Calculated properties

Crystal & Space group & Case & Method & Remark & me* [m_e] & experiment \\
\hline
tetragonal ordered BaTe0.5Se0.5 & P4/mmm & (1+1) SL & LDA & doubtful & 0.36 & - \\
tetragonal ordered Al0.5Ga0.5N & P-4m2 & (4+4) SL & PBEsol+D3(BJ) & - & 0.25 & - \\
GeZrO4 & Pc & - & PBE & doubtful & 0.78 & - \\
4H-ZnSe & - & - & LDA & - & 0.09 & ZnSe (F-43m): electron mass = 0.13 m_e \\